## orthorhombic CaSnO3 (space group Cmcm, orthorhombic)
r2SCAN results
remark: without LO-TO splitting
maximum zone-center phonon frequency (no LO-TO splitting): 695 1/cm

## tetragonal LiO (space group P42/mnm, tetragonal), under 12 GPa pressure
r2SCAN results
remark: without LO-TO splitting
maximum zone-center phonon frequency (no LO-TO splitting): 891 1/cm
lab value: LiO (P63/mmc) at ambient pressure: highest zone-centre phonon 788 cm⁻¹ (powder, Raman)

## tetragonal RbAg2H2F (space group I4/mmm, tetragonal)
SevenNet-l3i5 (machine-learned potential) results
remark: without LO-TO splitting
maximum zone-center phonon frequency (no LO-TO splitting): 1502 1/cm

## In2Ga3AlAs6 (space group Pmm2)
PBEsol results
remark: without LO-TO splitting
maximum zone-center phonon frequency (no LO-TO splitting): 358 1/cm